DFT results

[r²SCAN+U] rock-salt manganese monoxide: magnetic moment per atom = 0.00 μ_B/atom
[DFT (r2SCAN)] tetragonal potassium dithioferrate (KFeS2) (I-4m2, #119): heat of formation = -0.97 eV per atom
[DFT (r2SCAN)] tetragonal CaZn(CO3)2 (I-42d, #122): crystal density = 3.29 g/cm^3, atomisation energy per atom = 5.53 eV per atom [measured: CaZn(CO3)2 (minrecordite, R-3): density = 3.45 g/cm³]
[hybrid DFT (HSE06)] orthorhombic yttrium orthoaluminate (YAlO3) (Pnma, #62): calculated bandgap energy = 7.36 eV
[r²SCAN+U] CrWO3 (R-3): average volume per atom = 10.2 Å³/atom
[DFT (r2SCAN)] half-Heusler MnNiSb (F-43m): maximum magnetic moment on an individual atom = 3.88 Bohr magnetons, saturation magnetisation μ_0M_s = 0.93 T, spin polarization ratio at the Fermi energy (absolute value) = 56 %, energy advantage of parallel spin alignment over the best alternative arrangement = 162 meV per magnetic atom [measured: ordered moment = 3.85 μB (half-Heusler, for Mn, spin moment only, XMCD sum rules), saturation magnetisation = 0.842 T (C1_b half-Heusler)]
[DFT (r2SCAN)] B2 cobalt monosilicide: magnetic moment per atom = 0.46 μ_B/atom
[DFT (r2SCAN)] tetragonal cesium cobalt iron selenide Cs3Co5Fe2Se10 (I-4m2, #119): maximum magnetic moment on an individual atom = 3.48 Bohr magnetons, saturation magnetisation μ_0M_s = 0.00 T, spin polarization ratio at the Fermi energy (absolute value) = 0.0 %, energy advantage of parallel spin alignment over the best alternative arrangement = -233 meV per magnetic atom
[DFT (r2SCAN)] tetragonal La2Mn2Si2O (P42/nmc, #137): heat of formation = -1.25 eV per atom
[DFT (r2SCAN)] tetragonal sodium manganese oxide Na2Mn8O9 (I-4m2, #119): lattice mismatch strain on Ni(001) (best symmetry-preserving match) = 0.6 %, minimum coincidence cell area A_min on Ni(001) (misfit ≤ 2%) = 12 Å², misfit strain for the best simple symmetry-preserving match to Ni(001) = 0.6 %, misfit strain for the best simple lattice match to Ni(001) = 0.6 %
[r²SCAN+U] rhombohedral iron trifluoride (FeF3) (R32, #155): maximum magnetic moment on an individual atom = 4.08 Bohr magnetons, saturation magnetisation μ_0M_s = 0.00 T, energy advantage of parallel spin alignment over the best alternative arrangement = -123 meV per magnetic atom [measured: FeF3 (R-3c): saturation magnetisation = 0.004 T (300 K); FeF3 (pyrochlore, Fd-3m): ordered moment = 3.32 μB (for Fe, neutron diffraction)]
[r²SCAN+U] cubic actinium chromium oxide AcCrO3 (Pm-3m, #221): average volume per atom = 12.2 Å³/atom
[DFT (r2SCAN)] hexagonal YZnAsO (P63mc, #186): heat of formation = -1.93 eV per atom
[PBE force theorem, Monte Carlo] Mn2Co13Be3Si2 (I4/mmm), transition: Curie: Curie temperature T_C from force-theorem exchange parameters = 974 K
[DFT (r2SCAN)] tetragonal zinc cobalt selenide Zn2Co3Se5 (I-4m2, #119): magnetic moment per atom = 0.00 μ_B/atom
[DFT (r2SCAN)] tetragonal Mn7Co6Al7 intermetallic (P4/mmm, #123) (remark: the magnetic order is undecided): maximum magnetic moment on an individual atom = 3.79 Bohr magnetons, saturation magnetisation μ_0M_s = 0.13 T, spin polarization ratio at the Fermi energy (absolute value) = 15 %
[DFT (r2SCAN)] hexagonal scandium nickel boride ScNi4B (P6/mmm, #191): average volume per atom = 11.4 Å³/atom
[DFT (r2SCAN)] tetragonal LaMnSiF (P4/nmm, #129): heat of formation = -1.92 eV per atom
[DFT (r2SCAN)] CsCl-type ZrOs: crystal density = 13.33 g/cm^3, ΔE vs. competing phases = -114 meV atom⁻¹, atomisation energy per atom = 7.53 eV per atom, total DOS at the Fermi energy = 0.18 per eV per atom
[DFT (r2SCAN)] tetragonal aluminum orthophosphate (AlPO4) (I-4, #82): calculated bandgap energy = 6.51 eV [measured: AlPO4 (phase not stated): optical gap = 8.1 eV]
[r²SCAN+U] Cr3WO6 (R-3): heat of formation = -2.10 eV per atom
[DFT (r2SCAN)] cubic Mn2VAl intermetallic (Fm-3m, #225): magnetic moment per atom = 1.04 μ_B/atom [measured: saturation moment per atom = 0.475 μB (4.2 K, magnetisation)]
[DFT (r2SCAN)] cubic MnFeCo2 intermetallic (Fm-3m, #225): maximum magnetic moment on an individual atom = 3.15 Bohr magnetons, saturation magnetisation μ_0M_s = 2.31 T, spin polarization ratio at the Fermi energy (absolute value) = 21 %, energy advantage of parallel spin alignment over the best alternative arrangement = 244 meV per magnetic atom
[DFT (PBE)] tetragonal Ba2(BO3)I (P-421m, #113): average volume per atom = 25.6 Å³/atom